First-principles data

orthorhombic C₃PbSi₂ (space group Imm2, orthorhombic), +2.4% uniaxial strain along [010] / DFT (PBEsol) / CBM effective mass: 0.24 m₀
rock-salt CSi / DFT-LDA (remark: doubtful: it includes the strain energy of another functional's geometry) / energy difference ΔE with respect to the zincblende phase: 673.2 meV atom⁻¹
rhombohedral ordered Sc₀.₅In₀.₅N (space group R-3m, rhombohedral), -2.25% uniaxial strain along [0001] / DFT-LDA / strain energy: 6.058 meV atom⁻¹ / uniaxial normal stress (compression negative): -7.343 GPa
orthorhombic BN (space group Fmm2, orthorhombic) / GFN1-xTB (tight binding) / calculated minimum vertical band gap: 3.854 eV; vs experiment: BN (hexagonal (layered), P63/mmc): smallest direct gap = 6.42 eV (film, 300 K, photocurrent excitation spectroscopy)
orthorhombic ordered Hf₀.₂₅Ti₀.₇₅Si₂ (space group Amm2, orthorhombic) / PET-OMAD-S (machine-learned potential) / lowest q = 0 optical phonon frequency ν_opt (minus sign if imaginary): 154.6 cm-1
orthorhombic HfN₄TiZr₂ (space group Pmm2, orthorhombic) / SCAN / electronic density of states near the Fermi level (within about 0.2 eV): 0.275 states/eV per atom
trigonal HfN₂Ru (space group P3m1, trigonal) / DFT (PBEsol) / volume: 11.3 Å3/atom
LiBiHfTiO6 (space group F-43m), at 6 GPa / r2SCAN meta-GGA / volume: 12.0 Å3/atom
rock-salt SrS (space group Fm-3m) / DFT (PBE) / orientationally averaged effective hole mass (harmonic average): 0.547 m₀
NbPdS₆Ta, nanosheet, +3% uniaxial strain along a shortest lattice vector / PET-MAD-S 1.6 (machine-learned potential) / strain energy: 8.542 meV atom⁻¹ / σ2D (uniaxial, tensile positive): 2.725 N/m
monoclinic CN₂Zr₃ (space group C2/m, monoclinic), +2% uniaxial strain along [100] / DFT (PBE) / length of lattice vector a: 17.35 Å / lattice constant b: 3.265 Å / lattice parameter c: 5.657 Å / calculated density: 6.909 g/cc / average nearest-neighbour interatomic distance: 2.305 Å / shortest C–neighbor distance in the first coordination shell: 2.293 Å
Zr2NbAl9 (space group C2/m) / DFT (PBE) / ΔHf: -0.45 eV/atom
Mg2TiSiO6 (space group R3), +2.4% uniaxial strain along [11-20] / DFT (PBEsol) / strain energy: 5.058 meV atom⁻¹ / uniaxial normal stress (compression negative): 7.565 GPa
orthorhombic O₆Pb₂ScTa (space group Amm2, orthorhombic), +1% biaxial strain in the (001) plane / r2SCAN meta-GGA / volume: 14.0 Å3/atom
tetragonal CaCoO₂ (space group P4/mmm, tetragonal) / vdW-DF-cx / magnetic moment: 0.46 Bohr magnetons per atom
hexagonal MoNbTe₄ (space group P-6m2, hexagonal) / DFT-LDA (remark: doubtful: it includes the strain energy of another functional's geometry) / ΔHf: -0.36 eV/atom